- Nb₃TiN₃ (space group Immm): DFT (LDA) ΔEf -1.46 eV per atom
- KAcCl₄ (space group Imma): DFT-PBEsol hole effective mass (harmonic mean over directions) 1.437 mₑ, ΔE relative to the P4/mmm configuration 13.76 meV atom⁻¹
- FeCoAl₄O₈ (space group F-43m): DFT-r2SCAN (remark: not the ground state) ΔEf -2.71 eV per atom
- CuSnF6 (space group I4/m): HLE17 maximum local spin moment 0.767 μ_B
- face-centered cubic argon: PET-OMat-S+D3(BJ) (machine-learned potential) volume 39.1 Å3/atom
- La₅Se₄S (space group I4/mmm): DFT-r2SCAN calculated band-gap energy 0.00 eV
- Sr₂Ag₂CoO₂Se₂ (space group I4/mmm): DFT-PBEsol electronic density of states near the Fermi level (within about 0.2 eV) 0.462 states/eV per atom, spin polarization P close to the Fermi level -84.87 %, maximum local spin moment 2.043 μ_B; vs lab value: ordered moment = 3.7 μB (for Co, 5 K, powder neutron diffraction)
- RbIF₆ (space group R-3m): DFT (LDA) hole effective mass (harmonic mean over directions) 3.410 mₑ